First-principles data

Q: What does PBE give for low-temperature trilithium arsenate (remark: doubtful: it includes the strain energy of another functional's geometry)?
A: The formation energy is -1.89 eV per atom.
Measurements on it find a formation enthalpy of -1702 kJ/mol (298 K, Barin's thermochemical tables).

Q: What does optB88-vdW give for WSnTe3Se (C2/m)?
A: The formation energy is -0.07 eV per atom.

Q: What does PBEsol give for ordered ZnTe0.25Se0.5S0.25 (P-42m)?
A: The formation energy is -0.60 eV per atom.

Q: What does MACE-MPA-0 (machine-learned potential) give for Ge5Si (Imm2)?
A: The formation energy is 0.01 eV per atom.